Calculated properties

Calculations on rhombohedral lutetium(III) oxide (space group R-3c) (ISPIN = 1) with GGA-PBE yield a density of 9.48 g/cm³ and a cohesive energy of 7.02 eV/atom. In experiments on Lu2O3 (bcc, Ia-3), the density is 9.42 g/cm³.
With r²SCAN+rVV10, we obtain for Lu2(SO4)3 (space group C2) a density of 4.27 g/cm³, an energy above competing phases of 87 meV/atom and a cohesive energy of 5.33 eV/atom.
Calculations on orthorhombic YNi<sub>5</sub>P<sub>3</sub> (space group Cmcm) with r²SCAN yield a net moment of 0.0 μB per atom.
Calculations on monoclinic PtI<sub>3</sub>Cl (space group Cc) with HSE yield a calculated least direct gap of 1.17 eV.
With r²SCAN, we obtain for Li7Rh5Cu2B4 (space group Cmmm) a volume of 12 Å³ per atom.
Calculations on SbAsO3 (space group P21/c) with HSE yield a calculated band gap of 4.3 eV.
Calculations on ScOBr (space group Pmmn) with GGA-PBE yield a volume of 23 Å³ per atom. In the lab, ScOBr (Pmmn) shows a volume of 20.36 Å³/atom (293 K, diffraction).
With r²SCAN, we obtain for orthorhombic Sc<sub>3</sub>In (space group Pmmn) a net moment of 0.5 μB per atom. Experimentally, Sc3In (hexagonal, P63/mmc) has a saturation moment per atom of 0.045 μB.
With a learned potential, on a structure that the potential relaxed and DFT didn't, we obtain for Zr2NiGe2 (space group P4/mbm) a volume by a learned potential, on a structure that it relaxed and DFT didn't of 16.79 Å³ per atom, a formation energy by a learned potential, on a structure that it relaxed and DFT didn't of -0.726 eV per atom and an energy above rivals by a learned potential, on a structure that it relaxed and DFT didn't of 129 meV per atom.
With r²SCAN, we obtain for RbSrPaO4 (space group I4mm) an energy of formation of -3.2 eV per atom.
With r²SCAN+U, we obtain for orthorhombic manganese orthostannate (space group Imma) a largest atomic moment of 4.23 μB, a magnetisation of 0.00 T and a lead of parallel spins over the best other order of -35 meV per magnetic atom. In the lab, Mn2SnO4 (inverse spinel, Fd-3m) shows a saturation moment per atom of 0.0529 μB (low temperature, canted spins).
Calculations on BaCu2P4 (space group I4/mmm) with GGA-PBE yield a bulk modulus of 78 GPa.
With r²SCAN, we obtain for YMn2Co3 (space group P6/mmm) a largest atomic moment of 3.35 μB, a magnetisation of 1.44 T, a size of the spin polarisation at Fermi level of 52 % and a lead of parallel spins over the best other order of 96 meV per magnetic atom.
Calculations on CdNi3Mn6F20 (space group P2) with r²SCAN+U yield a volume of 12 Å³ per atom.
With r²SCAN, we obtain for Be4SiN4 (space group Cm) a net moment of 0.0 μB per atom.
With anisotropic Eliashberg theory in PBEsol, we obtain for cubic LiScMgPt (space group F-43m) a superconducting temperature by anisotropic Eliashberg theory of 0.6 K.
Calculations on AgIrF7 (space group C2) with r²SCAN yield a density of 4.83 g/cm³, an energy above competing phases of 21 meV/atom and a cohesive energy of 3.34 eV/atom.
Calculations on orthorhombic CrWN<sub>2</sub> (space group Amm2) with r²SCAN yield a shear modulus of 125.7 GPa and a Young's modulus of 327 GPa.
With r²SCAN, we obtain for orthorhombic ScMgSi (space group Cmcm) an energy of formation of -0.4 eV per atom.
Calculations on monoclinic IrOs<sub>2</sub>O<sub>6</sub> (space group P2<sub>1</sub>/c) with r²SCAN yield a volume of 11 Å³ per atom.
Calculations on VOF (space group Pnma) with r²SCAN yield a density of 4.03 g/cm³, an energy above competing phases of 27 meV/atom and a cohesive energy of 5.74 eV/atom. In experiments on VOF (rutile, P42/mnm), the density is 4.46 g/cm³ (directly observed density).
Calculations on triclinic C<sub>10</sub>S<sub>4</sub>Cl<sub>4</sub> (space group P-1) with r²SCAN+D4 yield a calculated band gap of 1.6 eV.
Calculations on tetragonal Cs<sub>2</sub>CoMn<sub>2</sub>Te<sub>4</sub> (space group P4<sub>2</sub>22) with r²SCAN+rVV10 yield a largest atomic moment of 4.32 μB, a magnetisation of 0.00 T and a lead of parallel spins over the best other order of -257 meV per magnetic atom.
Calculations on EuGdLuO4 (space group Pmc21) with r²SCAN yield a density of 8.99 g/cm³, an energy above competing phases of 18 meV/atom and a cohesive energy of 6.68 eV/atom.